{"formula": "Na5AgF6", "sg": "P2/m", "case": "+1.6% [100] uniaxial strain", "xc": "GGA-PBE", "volume [Å³/atom]": 13.6}
{"formula": "W5Mo", "sg": "Cmmm", "case": "-1% [100] uniaxial strain", "xc": "GGA-PBE", "volume [Å³/atom]": 16.0}
{"formula": "B8N7P", "sg": "Pm", "case": "-1.6% [010] uniaxial strain", "xc": "GFN1-xTB (tight binding)", "volume [Å³/atom]": 6.6}
{"formula": "Cs2PbSnBr6", "sg": "Fm-3m", "case": "+0.8% uniaxial strain along [001]", "xc": "MACE-MPA-0+D3(BJ) (machine-learned potential)", "volume [Å³/atom]": 40.9}
{"formula": "AuAlSe2", "sg": "P-3m1", "xc": "LAK", "volume [Å³/atom]": 21.3}
{"formula": "Ge3Sb4", "sg": "Fd-3m", "xc": "optB88-vdW", "volume [Å³/atom]": 30.7}
{"formula": "Y3Sc2GaN6", "sg": "Cm", "xc": "r²SCAN", "volume [Å³/atom]": 12.9}
{"formula": "K4PbI6", "sg": "Pbam", "case": "+3% uniaxial strain along [001]", "xc": "GGA-PBEsol", "volume [Å³/atom]": 41.2}
{"formula": "PtNi3Al4", "sg": "P4/mmm", "case": "(001) plane strained biaxially by +0.8%", "xc": "GGA-PBE", "volume [Å³/atom]": 12.8}
{"formula": "AlBN2", "sg": "Amm2", "case": "P = 2 GPa", "xc": "MACE-MPA-0+D3(BJ) (machine-learned potential)", "volume [Å³/atom]": 10.1}
{"formula": "Cu2CeYSe4", "sg": "C2/m", "xc": "GGA-PBEsol", "volume [Å³/atom]": 23.2}
{"formula": "TiCrP", "sg": "P-62m", "measured": "volume = 12.96 Å³/atom (diffraction)", "xc": "LDA", "volume [Å³/atom]": 12.1}
{"formula": "CdHgSTe", "sg": "P3m1", "xc": "revPBE", "volume [Å³/atom]": 32.6}
{"formula": "Sr3CrN3", "sg": "P6_3/m", "xc": "PET-OMat-S (machine-learned potential)", "volume [Å³/atom]": 20.3}
{"formula": "2H-Si0.5Ge0.5", "case": "(11-20) plane strained biaxially by -1.2%", "xc": "LAK", "volume [Å³/atom]": 21.6}
{"formula": "Mg7SeTe6", "sg": "R-3m", "case": "(0001) plane strained biaxially by -1.2%", "xc": "GGA-PBE", "volume [Å³/atom]": 25.4}